Computed values

1. ordered K0.5Li0.5BiO3 (R32, rhombohedral): DFT-PBEsol (remark: doubtful: the gap is so narrow that the bands may be inverted) me* 1.04 m_e
2. Ca1 Cu1 Zn4 (Cmmm, orthorhombic), (001)-plane biaxial strain: -0.75%: PBE+D3(BJ) mean density of states in a window of roughly ±0.2 eV centred on EF 0.407 states/eV per atom
3. GeSi2O6 (C2), -1.2% biaxial strain in the (001) plane: DFT-HSE06 theoretical smallest direct gap 6.941 eV
4. hexagonal diamond Si, under biaxial strain of +4.5% in the (0001) plane, other dimensions fixed: EDIP (force field) strain energy Es 62.85 meV atom⁻¹, average in-plane stress (σxx + σyy)/2 (tensile > 0) 10.70 GPa
5. ordered Sn0.5Ge0.5SSe, isolated sheet: DFT-PBE ionization potential (IP) 5.9 eV
6. Ag1 Rb1 Se1 (F-43m, cubic): SevenNet-l3i5 (machine-learned potential) lowest zone-center optical phonon frequency (negative if imaginary) -45.38 cm^-1
7. O1 Zn1: CHGNet 0.3.0 (machine-learned potential) c44 30.16 GPa, Hill-averaged Poisson ratio 0.376, longitudinal sound speed in the polycrystalline material 5.506 km s⁻¹, polycrystalline shear wave velocity 2.451 km s⁻¹, Debye temperature derived from elastic moduli 355.7 K; vs measured: C44 = 42.5 GPa (at room temperature, on a single crystal), Poisson's ratio = 0.357 (zincite), longitudinal speed of sound = 6400 m/s (hexagonal, point group 6mm, single crystal, extensional mode), transverse speed of sound = 2.95 km/s (zincite), Debye temperature = 415.8 K (wurtzite, single crystal, 293 K, from elastic constants, ultrasonic pulse)
8. ordered Cd0.25Hg0.25Zn0.5S (Cm, monoclinic), (100)-plane biaxial strain: -3%: HSE06@PBE theoretical band gap 1.8 eV
9. Ba1 Hf2 O6 Pb1 (P4/mmm, tetragonal), (001)-plane biaxial strain: -4.5%: MACE-MPA-0 (machine-learned potential) V/N 14 Å^3/atom
10. Mg2ZnO3 (P-3m1), -1% biaxial strain in the (0001) plane: rigid-ion Morse (force field) strain energy Es 1.989 meV atom⁻¹, average in-plane stress (σxx + σyy)/2 (tensile > 0) -2.958 GPa
11. ordered WS1.5Te0.5 (Imm2, orthorhombic), uniaxial strain ε = +0.5% along [100]: rev-vdW-DF2 strain energy Es 0.302 meV atom⁻¹, stress along the uniaxial loading direction (positive for tension) 0.953 GPa
12. ordered Cd0.5Hg0.5S (P-4m2, tetragonal), lattice fixed to that of CdHgSe2: DFT-PBEsol (remark: doubtful) c44 23.08 GPa, Hill-averaged Poisson ratio 0.260, longitudinal sound speed in the polycrystalline material 3.133 km s⁻¹, polycrystalline shear wave velocity 1.784 km s⁻¹, Debye temperature derived from elastic moduli 192.9 K
13. PbSnS2 (R3m): rev-vdW-DF2 calculated density 5.123 g/cm3, average nearest-neighbor distance 2.649 Å, a-axis length 3.828 Å, c lattice constant 29.89 Å, average distance from the Pb site to its 3 nearest neighbors 2.674 Å; vs measured: PbSnS2 (teallite, Pnma): density = 6.501 g/cm³
14. Ni8GeSi7 (Pm), +3% uniaxial strain along [100]: DFT-PBEsol V/N 12 Å^3/atom
15. normal spinel Mg2SnO4: PBE0 theoretical band gap 4.2 eV
16. 1T-PtSe2: DFT (LDA) bulk resistivity × MFP, c direction 27.73 10⁻¹⁶ Ω m²
17. cubic BaFeO3: DFT-PBEsol mean density of states in a window of roughly ±0.2 eV centred on EF 0.216 states/eV per atom, spin polarisation in the vicinity of the Fermi level -15.80 %, largest atomic spin magnetic moment 2.729 μB
18. Al1 Cu1 Ir1 (Pmmm, orthorhombic): DFT-PBEsol ΔHf 0.2 eV/atom
19. Ru1 Ta1 (P4/mmm, tetragonal): DFT-PBEsol mean density of states in a window of roughly ±0.2 eV centred on EF 0.985 states/eV per atom, ⟨vF⟩ 4.977 10⁵ m/s
20. ZnSiN2 (R-3m): DFT-PBE me* 0.43 m_e
21. CdI2-type SnSe2, uniaxial strain ε = +0.5% along [1-100]: PBE+D3(BJ) lowest zone-center optical phonon frequency (negative if imaginary) 124.4 cm^-1
22. Ca1 Cr1 O6 Y2 (R-3, rhombohedral): BLYP net magnetization 0.2 μB/atom
23. ZrS2, sheet, -1.5% biaxial strain in its plane: HSEsol electron affinity χ 5.2 eV
24. Al2AsSb (R3m), +1.2% shear strain between [0001] and [1-100]: DFT-PBEsol strain energy Es 0.338 meV atom⁻¹, shear stress component 0.344 GPa
25. Ga1 N1, at 3 GPa: DFT-PBE volumetric strain -1.681 %
26. Na2O (Fm-3m), -1.2% uniaxial strain along [111]: B3LYP theoretical band gap 3.7 eV
27. cubic Ti2C: DFT-PBE mean density of states in a window of roughly ±0.4 eV centred on EF 0.544 states/eV per atom, Hill-averaged shear modulus GH 79.50 GPa, Young's modulus E in the Hill approximation 200.7 GPa, c11 201.4 GPa, c12 110.2 GPa, c44 115.3 GPa
28. Ca4Mn5Ge6 (Cmc21): DFT-PBE a-axis length 4.270 Å, length of lattice vector b 18.94 Å, c lattice constant 15.47 Å
29. Fe1 Ge2 (Fmmm, orthorhombic), (001)-plane biaxial strain: +2%: DFT-PBEsol a-axis length 4.839 Å, length of lattice vector b 8.397 Å, c lattice constant 8.412 Å, calculated density 7.816 g/cm3, average nearest-neighbor distance 2.506 Å, distance from germanium to the closest atom in its first coordination shell 2.548 Å; vs measured: unstrained Fe1 Ge2 (tetragonal, I4/mcm): density = 7.7 g/cm³
30. LaTiAsO6 (P312), on the lattice of LaTiSbO6: PBEsol+U theoretical smallest direct gap 2.507 eV
31. Al6 Nb1 Ti1 (C2/m, monoclinic): DFT-PBE mean density of states in a window of roughly ±0.2 eV centred on EF 0.322 states/eV per atom
32. SnSi3O8 (P3m1): DFT-PBE hole eff. mass (directional harmonic avg.) 2.184 m_e